Formula	Space group	experiment	Functional	Volume [Å³/atom]
RbNa2TaSe4	I-42m	-	r2SCAN+rVV10	30.9
Zr₂VAuN	P4/mmm, tetragonal	-	r²SCAN	16.0
Y₂Pt₇Ga₁₂	P6̄, hexagonal	-	r²SCAN	16.9
TlBa₂RuO₆	C2/m, monoclinic	-	r²SCAN	14.5
Sr₂Ag₃Ga	Fmmm, orthorhombic	-	r²SCAN	26.5
RaCu₂O₄	I4₁/a, tetragonal	-	r²SCAN	13.9
Sr2In	Cmcm	-	r²SCAN	40.3
aluminogermanate sodalite Na₄Al₃Ge₃O₁₂Br	-	volume 16.35 Å³/atom (diffraction)	r²SCAN	16.3
Ag2Zn4Al3	C2/m	-	r²SCAN	15.7
Y4RhAl12	Im-3m	-	r²SCAN	18.7
HfTa2Te6	C2/m	-	r2SCAN+rVV10	28.2
BaLaMg₄Pt₂	Amm2, orthorhombic	-	r²SCAN	24.8
CaScAu₄Al₂	R3̄m, rhombohedral	-	r²SCAN	19.2
BaBiS₃	P2₁2₁2₁, orthorhombic	-	r2SCAN+rVV10	27.4
CuGaAlO₄	P4₁22, tetragonal	-	r2SCAN+U	9.8
Ba₂Cu₂PtO₆	Cm, monoclinic	-	r2SCAN+U	14.4
Mg₁₇AuAl₁₁	Cm, monoclinic	-	r²SCAN	19.5
Tc3Ru	P63/mmc	-	r²SCAN	14.0
Mg₂Zr₃NiIr₂Al	Amm2, orthorhombic	-	r²SCAN	17.7
Hf₂TiNiRh₂Al₃	Amm2, orthorhombic	-	r²SCAN	15.8
PTeSe₃	P2₁/c, monoclinic	-	r2SCAN+rVV10	29.3
K₃MgBr₅	I4/mcm, tetragonal	-	r2SCAN+rVV10	31.7
Sc₄HfZr	C2/c, monoclinic	-	r²SCAN	24.2
RhCuGe₂	Pmc2₁, orthorhombic	-	r²SCAN	14.9